Calculated properties

Within WC, Si₇Ge₂Sn₅ (R3m) (remark: doubtful: it includes the strain energy of another functional's geometry) is found to have a ΔE_f of 0.13 eV atom⁻¹.
Within PBEsol+DMFT, HfV₃O₆ (R-3) is found to have a calculated E_gap of 0.48 eV.
Within r2SCAN, A15 V3Ga (Pm-3n) (spins ferromagnetic) (remark: doubtful: it includes the strain energy of another functional's geometry) is found to have a ΔE_f of -0.23 eV atom⁻¹.
AuCuIn2Sb4 (P3m1) was studied in BEEF-vdW, where its atomic volume equals 26.8 Å³ per atom.
Mn₂Co₃Al (Cmmm) was studied in PET-OMat-S (machine-learned potential), where its frequency of the lowest Γ-point optical mode (negative values denote imaginary frequencies) equals 131.5 cm⁻¹.
Within BLYP+D3, ordered Cs₀.₅Rb₀.₅CuS₀.₅Se₀.₅ (Amm2) is found to have a calculated min. direct gap of 1.663 eV.
Within PET-OMat-S (machine-learned potential), CoNi₇ (I4/mmm) (remark: without LO-TO splitting) is found to have a highest-frequency Γ mode without LO–TO splitting of 285 cm⁻¹.
Mn2FePtNi2 (P4mm) was studied in MACE-MPA-0 (machine-learned potential), where its Voigt–Reuss–Hill shear modulus equals 58.61 GPa, its VRH Young's modulus equals 156.5 GPa, its elastic tensor component C11 equals 230.3 GPa, its elastic tensor component C12 equals 78.63 GPa, its elastic tensor component C13 equals 162.3 GPa and its elastic tensor component C33 equals 205.7 GPa.
SrCuO₂ (Cmcm) (+1.12% shear, axes [001] and [100]) was studied in LDA, where its electronic density of states near the Fermi level (within about 0.2 eV) equals 0.170 states/eV per atom.
Within GW (G0W0@r2SCAN), gamma-InSe (R3m) ((10-10) in-plane biaxial strain of +2.4%, no out-of-plane cell relaxation) is found to have a calculated E_gap of 1.38 eV. Measurements on unstrained InSe (γ, R3m) find a band gap of 1.29 eV.
Ba₂SiO₂S₂ (P2₁/m) was studied in evGW0@r2SCAN, where its calculated E_gap equals 5.22 eV.
Pb₃Mg₂S₅ (C2/m) (using the Pb₃Cd₂S₅ cell parameters) was studied in HSE06, where its calculated E_gap equals 1.75 eV.
Ni₃Au₂CuSn₂ (Pm) (uniaxial strain ε = +1.2% along [100]) was studied in r2SCAN, where its distance from copper to the furthest atom in its first coordination sphere equals 2.978 angstrom and its average transverse strain equals -0.472 %.
Nb₄CrFe₃ (P4/mmm) was studied in PBEsol, where its ρ equals 8.762 g/cm^3, its mean nearest-neighbour distance equals 2.624 angstrom, its unit-cell edge length a equals 3.040 angstrom, its unit-cell parameter c equals 12.12 angstrom and its mean distance between the niobium site and the 8 closest atoms equals 2.630 angstrom.
Within r2SCAN, NiCo₃Ge₃Si (R3) (biaxially strained by -1.6% in the (10-10) plane) is found to have a unit-cell parameter c of 7.732 angstrom, a ρ of 8.663 g/cm^3, a mean nearest-neighbour distance of 2.333 angstrom, a shortest bond length from Ge to its first coordination sphere of 2.344 angstrom, a distance from germanium to the furthest atom in its first coordination sphere of 2.881 angstrom and an ε_zz (z normal to the (10-10) plane) of 1.350 %.
Within TM, ZrRuSi (P-62m) (uniaxial strain ε = +4.5% along [11-20]) is found to have an electronic density of states near the Fermi level (within about 0.2 eV) of 0.512 states/eV per atom, an E(ε) − E(0) of 25.02 meV per atom and a uniaxial stress σ (positive in tension) of 11.01 GPa.
PdPb (Pnma) (on the lattice of PdSn) was studied in PBEsol, where its optical reflectivity at a wavelength of 589 nm equals 66.13 %, its refractive index at 589 nm equals 2.480, its 589 nm extinction coefficient equals 4.144, its refractive index at 193 nm equals 1.124 and its 193 nm extinction coefficient equals 2.001.
Within PBEsol, CdPbTeO₆ (P312) is found to have an electronic density of states near the Fermi level (within about 0.2 eV) of 0.322 states/eV per atom.
In3AlNAs3 (P3m1) was studied in r2SCAN (remark: doubtful: the k-mesh, or the interpolation on it, may be too coarse), where its shortest bond length from In to its first coordination sphere equals 2.165 angstrom.
CsNaZnS₂ (C2/c) was studied in r2SCAN, where its calculated E_gap equals 3.11 eV.
Within r2SCAN, HgAg₄ (Immm) is found to have an electronic density of states near the Fermi level (within about 0.2 eV) of 0.284 states/eV per atom.
Zr4HfSiN2 (P-6m2) (-1.2% biaxial strain in the (0001) plane) was studied in PBEsol, where its electronic density of states near the Fermi level (within about 0.2 eV) equals 0.562 states/eV per atom, its E(ε) − E(0) equals 4.414 meV per atom and its mean in-plane stress σ_∥ (positive = tensile) equals -3.662 GPa.
Within TASK, LiOsP₂O₆ (R3m) is found to have a largest local spin magnetic moment μ_spin of 2.198 μB.
Ni₆Ga₂In (C2/m) was studied in PBEsol, where its atomic volume equals 12.1 Å³ per atom.
C2H6Hg (P21/c) (on the lattice of C2H6Zn) was studied in mBEEF, where its CBM effective mass equals 1.30 m_0.
SnCo₂SeS₂ (C2/m) was studied in PBEsol, where its calculated E_gap equals 0.00 eV.
Within r2SCAN, brookite (TiO₂) is found to have an atomic volume of 10.8 Å³ per atom. Experimentally, it has a volume of 10.72 Å³/atom (diffraction).
ScPt₂Ga₇ (I4/mmm) (biaxially strained by -2.4% in the (110) plane) was studied in r2SCAN, where its electronic density of states near the Fermi level (within about 0.2 eV) equals 0.271 states/eV per atom and its mean in-plane stress σ_∥ (positive = tensile) equals -3.417 GPa.
Within PET-OMAD-S (machine-learned potential), Ir7Pt (Fmm2) (-3% uniaxial strain along [001]) is found to have an atomic volume of 14.0 Å³ per atom.
AlInSe3 (R3m) was studied in r2SCAN+D3(BJ), where its calculated min. direct gap equals 1.727 eV.
Within SevenNet-l3i5 (machine-learned potential), PuAl₂ (P6/mmm) (remark: not the ground state) is found to have a frequency of the lowest Γ-point optical mode (negative values denote imaginary frequencies) of 75.62 cm⁻¹.
Mn₂FeAl₃ (P4/mmm) (biaxially strained by +2% in the (001) plane) was studied in PBEsol (remark: doubtful), where its E(ε) − E(0) equals 6.421 meV per atom.